| crystal | symmetry | case | functional | remark | result | measured |
|---|---|---|---|---|---|---|
| anti-CdCl2-type Cs2O | R-3m | - | r2SCAN+rVV10 | - | calculated smallest direct gap 1.771 eV | smallest direct gap = 2.2 eV (powder, 4.2 K, optical absorption) |
| AsGa3P2 | P3m1, trigonal | - | PET-OMAD-S (machine-learned potential) | - | volume 20.9 Å³/atom | - |
| rutile O2Ti | P4_2/mnm, tetragonal | +0.75% (100) biaxial strain | PET-OMat-S (machine-learned potential) | - | volume 10.8 Å³/atom | unstrained O2Ti (P42/mnm): volume = 10.41 Å³/atom (diffraction) |
| GeSe4Sn | - | 2D slab, both in-plane lattice constants changed by -1.2% | PBE | - | energy relative to the unstrained cell 3.221 meV/atom; mean in-plane stress, positive in tension -1.056 N/m | - |
| orthorhombic BaO3Ti | - | - | PBE | - | formation energy -3.10 eV/atom | BaO3Ti (P4mm): formation enthalpy = -1660 kJ/mol (298 K, Barin's thermochemical tables) |
| Li2NbS6Ta | P4/m, tetragonal | - | PBEsol | - | density 4.167 g/cm³; mean distance to the nearest neighbour 2.466 Å; lattice constant a 6.329 Å; lattice constant c 4.776 Å; mean distance from the S site to its 2 nearest neighbours 2.407 Å | - |
| CsO | Immm, orthorhombic | under 4 GPa pressure | PBE | - | calculated smallest direct gap 2.000 eV | - |
| Cd6Se5Te | P3m1 | - | PBE | - | formation energy -0.59 eV/atom | - |
| BiMo2O6Tl | Pmm2, orthorhombic | - | r2SCAN+rVV10 | - | lattice constant a 4.142 Å; lattice constant b 8.051 Å; lattice constant c 3.909 Å; density 8.935 g/cm³; mean distance to the nearest neighbour 2.100 Å; shortest distance from O to its first shell of neighbours 1.917 Å | - |
| HgSSeZn | R3m, rhombohedral | - | PBE | doubtful: it includes the strain energy of another functional's geometry | formation energy -0.45 eV/atom | - |
| NdO3V | Pm-3m, cubic | under 1.5 GPa pressure | r2SCAN+rVV10 | - | density of states within about 0.2 eV of the Fermi level 1.431 states/eV per atom; spin polarisation near the Fermi level 99.51 %; largest spin moment on one atom 3.086 μB | - |
| BrSbSi | P3m1, trigonal | in the SiSbI lattice | LDA | doubtful | density of states within about 0.2 eV of the Fermi level 0.297 states/eV per atom | - |